Computed values

| Formula | Symmetry | System | Method | Volume [Å³/atom] | observed |
|---|---|---|---|---|---|
| rhombohedral Al3 Lu1 O6 | R3, rhombohedral | biaxially strained by +2.25% in the (11-20) plane | PBE | 10.2 | - |
| alpha-trisilicon tetranitride | P31c, trigonal | biaxially strained by +0.8% in the (11-20) plane | PBE | 10.8 | unstrained Si3N4 (P31c): volume = 10.49 Å³/atom (diffraction) |
| monoclinic lutetium orthotantalate (LuTaO4) | P2/c, monoclinic | - | PET-OMAD-S (machine-learned potential) | 12.5 | volume = 11.92 Å³/atom (diffraction) |
| HfSSe | P3m1 | +3% biaxial strain in the (0001) plane | PET-OMat-S+D3(BJ) (machine-learned potential) | 23.9 | - |
| monoclinic Cl3 Cs2 I3 Ni2 | Cm, monoclinic | alternating spin-up and spin-down (001) planes | vdW-DF | 35.9 | - |
| cubic Ag2 Cu3 Se4 | P-43m, cubic | biaxially strained by -0.8% in the (001) plane | LDA | 21.0 | - |
| Pb2Hg2SeTe3 | Pm | - | LDA | 31.9 | - |
| pyrite-type magnesium ditelluride | - | biaxially strained by -0.75% in the (111) plane | PBE | 29.6 | unstrained MgTe2 (Pa-3): volume = 28.89 Å³/atom (diffraction) |
| rhombohedral Si7 Sn3 | R3m, rhombohedral | biaxially strained by +0.75% in the (0001) plane | MACE-MPA-0 (machine-learned potential) | 24.9 | - |
| Ga2NAs | P3m1 | - | PBE+D3 | 17.0 | - |
| orthorhombic F6 Li1 Mg2 Na1 | Amm2, orthorhombic | biaxially strained by -2% in the (100) plane | PBEsol | 10.1 | - |
| trigonal Hf1 Mo1 Nb1 S6 | P3m1, trigonal | - | PBE+D3(BJ) | 18.7 | - |
| hexagonal Nb1 S8 W3 | P63/mmc, hexagonal | - | PBE+D3(BJ) | 17.6 | - |
| α-elemental tin | - | - | PET-OMAD-S (machine-learned potential) | 34.8 | volume = 34.19 Å³/atom (diffraction) |
| Sr2TiRuO6 | P4/mmm | - | SevenNet-l3i5 (machine-learned potential) | 12.4 | - |
| monoclinic Hf7 N8 Nb1 | C2/m, monoclinic | - | PBEsol | 11.3 | - |
| Ni6Si2Ge | P-6 | at 15 GPa | r2SCAN | 10.3 | - |
| monoclinic Hf1 O8 Si2 Sn1 | P2, monoclinic | biaxially strained by +1% in the (010) plane | PET-OMAD-S (machine-learned potential) | 11.1 | - |
| GeSi3C3Sn | Pmm2 | +1.5% uniaxial strain along [100] | PBE | 13.9 | - |
| monoclinic Hf1 O4 W1 | Pc, monoclinic | - | LDA | 10.5 | - |
| tetragonal I6 K1 Na2 Sb1 | P4/m, tetragonal | - | PET-MAD-S 1.6 (machine-learned potential) | 45.2 | - |
| CuNi3 | Pm-3m | at 6 GPa | r2SCAN | 10.4 | - |
| tetragonal Ge1 Si2 Sn1 | P-4m2, tetragonal | ε_[110] = -0.8%, uniaxial | GFN1-xTB (tight binding) | 24.9 | - |
| rhombohedral lead metastannate (PbSnO3) | R32, rhombohedral | - | PBE | 15.4 | PbSnO3 (Fd-3m): volume = 15.39 Å³/atom (diffraction) |
| monoclinic As2 Se1 Te2 | C2/m, monoclinic | - | PBE+D4 | 26.0 | - |
| rhombohedral In2 P1 Sb1 | R3m, rhombohedral | ε_[1-100] = +2.4%, uniaxial | PBE | 31.7 | - |
| tetragonal Au2 Sc1 | I4/mmm, tetragonal | - | SevenNet-l3i5 (machine-learned potential) | 18.8 | - |
| rhombohedral Au1 In1 S1 Se1 | R3m, rhombohedral | at 2 GPa | PBE | 20.9 | - |
| tetragonal Ag1 Au1 Cu1 | I4mm, tetragonal | - | PBE | 15.9 | - |
| BaSrRu2O6 | Imm2 | - | PBEsol | 12.3 | - |
| rhombohedral In1 O3 Sc1 | R32, rhombohedral | - | SevenNet-0 (machine-learned potential) | 12.7 | - |
| RuCuAl2 | P4/mmm | - | PET-OMat-S (machine-learned potential) | 13.4 | - |